Calculated properties

| Formula | Symmetry | Case | Method | Mean atomic volume [A^3/atom] | measured |
|---|---|---|---|---|---|
| WAg | Pm-3m | at p = 12 GPa | EAM (force field) | 15.8 | - |
| rhombohedral Lu6UO12 | - | - | PBEsol+U | 13.2 | - |
| ZrTi2VC4 | C2/m | - | PET-MAD-S 1.6 (machine-learned potential) | 10.7 | - |
| Ba2YAgO4 | P4/mmm | - | PBEsol | 19.7 | - |
| HfZnGa2 | P4/mmm | - | MS-PBEl | 16.2 | - |
| BaRh2Ge2 | I4/mmm | - | PET-MAD-S 1.6 (machine-learned potential) | 21.7 | - |
| Ta4PdCu | P4/mmm | - | vdW-DF3-opt1 | 16.1 | - |
| D022 VPt3 | - | +1.2% equibiaxial strain in (001) | SevenNet-0 (machine-learned potential) | 15.1 | unstrained VPt3 (I4/mmm): volume 14.36 Å³/atom (diffraction) |
| sodium octafluorotantalate (Na3TaF8) | C2/c | at p = 6 GPa | PBEsol | 11.1 | Na3TaF8 (C2/c) at ambient pressure: volume 12.42 Å³/atom (diffraction) |
| Sr2BiTaO6 | Fm-3m | - | TPSS | 15.7 | - |
| Ta4V2MnFe | P4/mmm | - | PBEsol | 14.5 | - |
| ilmenite-type zinc tin trioxide | R-3 | -3% axial strain in the [0001] direction | rigid-ion Morse (force field) | 11.0 | - |
| silver aluminum oxide (AgAlO2) | Pna2_1 | - | r²SCAN | 12.7 | volume 12.73 Å³/atom (diffraction) |
| In2MnZnF6 | Fm-3m | - | PBEsol+U | 14.5 | - |
| AgCu3 | C2/m | - | PBEsol | 12.9 | - |
| Ti5Cu3Co2 | P3m1 | - | PET-OMat-S (machine-learned potential) | 14.3 | - |